tetragonal AgAl<sub>3</sub>Eu in I4mm; HSEsol; volume per atom 20.8 Å3/atom
hexagonal Co<sub>3</sub>Si in P6<sub>3</sub>/mmc, +1% axial strain in the [0001] direction; BEEF-vdW; volume per atom 10.6 Å3/atom
cubic AlLiPdZr in P-43m; r2SCAN meta-GGA; volume per atom 16.1 Å3/atom
tetragonal CoPd<sub>4</sub>Zn in P4/mmm, under 3 GPa pressure; DFT (PBEsol); volume per atom 13.4 Å3/atom
Nb8Fe in I4/mmm; r2SCAN meta-GGA; volume per atom 17.1 Å3/atom
orthorhombic MoNb<sub>2</sub>O<sub>8</sub> in Cmm2, +1% (001) biaxial strain; DFT (PBEsol); volume per atom 14.1 Å3/atom
tetragonal CoIn<sub>2</sub>Ir in P4/mmm; MACE-MPA-0 (machine-learned potential); volume per atom 16.2 Å3/atom
monoclinic N<sub>5</sub>Sn<sub>2</sub>Ti<sub>3</sub> in C2/m; DFT (PBEsol); volume per atom 11.9 Å3/atom
HfZr3O8 in P1, +0.75% biaxial strain in the (001) plane; MACE-MPA-0 (machine-learned potential); volume per atom 11.8 Å3/atom
Ni3Al5 in C2/m, -1.5% biaxial strain in the (001) plane; DFT (PBEsol); volume per atom 12.8 Å3/atom
cubic F<sub>6</sub>PbRbRh in F-43m, under 4 GPa pressure; OFR2; volume per atom 13.5 Å3/atom
rhombohedral Al<sub>4</sub>As<sub>3</sub>InN<sub>2</sub> in R3m; r2SCAN meta-GGA; volume per atom 18.4 Å3/atom
hexagonal CuSnU in P6<sub>3</sub>/mmc, +1% (0001) biaxial strain; r2SCAN meta-GGA; volume per atom 20.4 Å3/atom
orthorhombic Cu<sub>3</sub>NiO<sub>6</sub> in Cmmm; CHGNet 0.3.0 (machine-learned potential); volume per atom 10.0 Å3/atom
Fe2AsTe in P63/mmc; MACE-MPA-0 (machine-learned potential); volume per atom 16.4 Å3/atom
Ni5Al6 in Immm; r2SCAN meta-GGA; volume per atom 12.5 Å3/atom
orthorhombic GeNi; DFT (PBEsol); volume per atom 13.1 Å3/atom [observed: volume 13.40 Å³/atom (diffraction)]
orthorhombic CrNiW in Imma; optPBE-vdW; volume per atom 12.7 Å3/atom
orthorhombic Ge<sub>4</sub>Hf<sub>3</sub>Sb<sub>4</sub>Sc in Pmm2; PET-OMat-S (machine-learned potential); volume per atom 21.2 Å3/atom
tetragonal Fe<sub>4</sub>Ni<sub>3</sub> in I4/mmm, -3.6% axial strain in the [001] direction; EAM (force field) (remark: doubtful: it relaxed to a cell whose proportions differ from the given one's by over 8%); volume per atom 10.8 Å3/atom
monoclinic Ag<sub>3</sub>Cd<sub>2</sub>O<sub>6</sub>P in C2/m; DFT (PBEsol); volume per atom 13.2 Å3/atom
Pb4STe3 in R-3m, -3% biaxial strain in the (0001) plane; GFN1-xTB (tight binding); volume per atom 27.7 Å3/atom
cubic AlMnRuZr in F-43m; DFT (PBEsol); volume per atom 14.8 Å3/atom
SnSe2 in P21/c; rev-vdW-DF2; volume per atom 31.5 Å3/atom [observed: SnSe2 (P-3m1): volume 25.74 Å³/atom (diffraction)]